Calculated properties

- Sr2NiOsO6 (P21/c): r2SCAN largest atomic moment 1.71 μB, magnetisation 0.39 T, size of the spin polarisation at Fermi level 100 %, lead of parallel spins over the best other order 8 meV per magnetic atom
- MnHfCl6 (R-3): r2SCAN+U+rVV10 largest atomic moment 4.49 μB, magnetisation 0.00 T, lead of parallel spins over the best other order -2 meV per magnetic atom
- FeZrF6 (Fm-3m): r2SCAN largest atomic moment 3.48 μB, magnetisation 0.00 T
- VCrBr₄ (C2/c): r2SCAN+U largest atomic moment 3.58 μB, magnetisation 0.00 T, lead of parallel spins over the best other order -7 meV per magnetic atom
- CrAlLi₂O₄ (P2/m): r2SCAN+U largest atomic moment 2.41 μB, magnetisation 0.00 T, lead of parallel spins over the best other order -37.8 meV per magnetic atom
- Pd₃Mn₂TiSb₃ (Imm2): r2SCAN+rVV10 largest atomic moment 4.24 μB, magnetisation 0.59 T, size of the spin polarisation at Fermi level 91 %, lead of parallel spins over the best other order 41 meV per magnetic atom
- AlGaEu (P6₃/mmc): r2SCAN largest atomic moment 6.82 μB, magnetisation 1.14 T, size of the spin polarisation at Fermi level 69 %, lead of parallel spins over the best other order 25 meV per magnetic atom
- Cu₃Cl₄ (P4̄3m): r2SCAN+D3 largest atomic moment 0.25 μB, magnetisation 0.08 T, size of the spin polarisation at Fermi level 85 %, lead of parallel spins over the best other order 5.4 meV per magnetic atom
- FeScBr (P4/nmm): r2SCAN+rVV10 (remark: the magnetic order is undecided) largest atomic moment 2.55 μB, magnetisation 0.00 T, size of the spin polarisation at Fermi level 0.0 %, lead of parallel spins over the best other order -0.5 meV per magnetic atom
- La2Co13Si4 (C2/m): PBE largest atomic moment 1.23 μB, magnetisation 0.58 T, size of the spin polarisation at Fermi level 56 %, lead of parallel spins over the best other order 59 meV per magnetic atom
- Mn₂Cu₂GeTe₄ (Fmm2): r2SCAN largest atomic moment 4.27 μB, magnetisation 0.00 T, lead of parallel spins over the best other order -76 meV per magnetic atom
- FeO (P4/nmm): PBE largest atomic moment 3.35 μB, magnetisation 0.00 T, size of the spin polarisation at Fermi level 0.0 %, lead of parallel spins over the best other order -65 meV per magnetic atom; vs measured: FeO (Fm-3m): ordered moment 4.03 μB (for Fe, for the composition Fe₀.₉₉O, at 8 K, by neutron diffraction, on a powder)
- paraelectric hexagonal YMnO3 (P63/mmc): r2SCAN largest atomic moment 3.14 μB, magnetisation 0.00 T, lead of parallel spins over the best other order -25 meV per magnetic atom; vs measured: YMnO3 (hexagonal, P63cm): ordered moment 3.3 μB (for Mn, 10 K, neutron powder diffraction), saturation moment per atom 0.04 μB (in a saturating field, average per Mn over oxygen-deficient strained film on Al2O3 with coexisting ferromagnetic and antiferromagnetic regions, SQUID magnetometry)
- CuNiO(PO4) (C2/m): r2SCAN largest atomic moment 1.12 μB, magnetisation 0.00 T, lead of parallel spins over the best other order -32 meV per magnetic atom
- Cr₂O₃F (Amm2): r2SCAN+U+rVV10 largest atomic moment 2.18 μB, magnetisation 0.98 T, size of the spin polarisation at Fermi level 100 %, lead of parallel spins over the best other order 8.9 meV per magnetic atom
- CrNa₄Se₂Br₃ (P6₃/mmc): r2SCAN+rVV10 (remark: the magnetic order is undecided) largest atomic moment 3.06 μB, magnetisation 0.15 T, lead of parallel spins over the best other order 0.0 meV per magnetic atom
- Fe₂CaO₄ (P2₁): r2SCAN+U largest atomic moment 3.69 μB, magnetisation 0.00 T, lead of parallel spins over the best other order -266 meV per magnetic atom; vs measured: Fe2CaO4 (Pnma): ordered moment 4 μB (for Fe, 4.2 K)
- RbNiBr3 (P63/mmc): PBE largest atomic moment 1.39 μB, magnetisation 0.00 T, lead of parallel spins over the best other order -11 meV per magnetic atom
- Ir₂MnTc (Pmma): PBEsol largest atomic moment 2.26 μB, magnetisation 0.00 T, size of the spin polarisation at Fermi level 0.0 %
- hexagonal InFeO₃: r2SCAN largest atomic moment 3.68 μB, magnetisation 0.00 T, lead of parallel spins over the best other order -272 meV per magnetic atom
- CuCrO₅P (C2/c): r2SCAN largest atomic moment 2.40 μB, magnetisation 0.28 T, lead of parallel spins over the best other order -42 meV per magnetic atom
- CrMnNaBr₆ (F4̄3m): r2SCAN+U largest atomic moment 4.47 μB, magnetisation 0.34 T, lead of parallel spins over the best other order 31 meV per magnetic atom
- Li5Al3V2O10 (P1): r2SCAN+U largest atomic moment 1.50 μB, magnetisation 0.00 T, lead of parallel spins over the best other order -1 meV per magnetic atom
- Al₅Cu₂Ce (Immm): r2SCAN (remark: the magnetic order is undecided) largest atomic moment 0.96 μB, magnetisation 0.08 T, size of the spin polarisation at Fermi level 3 %, lead of parallel spins over the best other order 0.0 meV per magnetic atom
- FeTcI6 (Pm): r2SCAN+rVV10 largest atomic moment 3.59 μB, magnetisation 0.00 T, lead of parallel spins over the best other order -51 meV per magnetic atom
- CuFeMn (P4/nmm): r2SCAN largest atomic moment 3.68 μB, magnetisation 1.98 T, size of the spin polarisation at Fermi level 43 %, lead of parallel spins over the best other order 15 meV per magnetic atom
- Pd₂MnN (I4/mmm): PBE largest atomic moment 2.64 μB, magnetisation 0.73 T, size of the spin polarisation at Fermi level 26 %, lead of parallel spins over the best other order 35 meV per magnetic atom
- Ir₄GdB₄ (P4₂/n): r2SCAN largest atomic moment 7.01 μB, magnetisation 0.00 T, size of the spin polarisation at Fermi level 0.0 %, lead of parallel spins over the best other order -2 meV per magnetic atom
- PdPO₄ (C2/c): r2SCAN largest atomic moment 0.56 μB, magnetisation 0.00 T, lead of parallel spins over the best other order -6 meV per magnetic atom
- Pt₂Mn₃Te₆I₂ (P3̄m1): r2SCAN+rVV10 (remark: the magnetic order is undecided) largest atomic moment 4.54 μB, magnetisation 0.15 T, lead of parallel spins over the best other order -221 meV per magnetic atom
- Cu₁₁O₆ (C2/m): r2SCAN (remark: the magnetic order is undecided) largest atomic moment 0.08 μB, magnetisation 0.03 T, size of the spin polarisation at Fermi level 36 %, lead of parallel spins over the best other order 1 meV per magnetic atom
- NaMnAsO4 (Pc): r2SCAN+U largest atomic moment 4.08 μB, magnetisation 0.00 T, lead of parallel spins over the best other order -1 meV per magnetic atom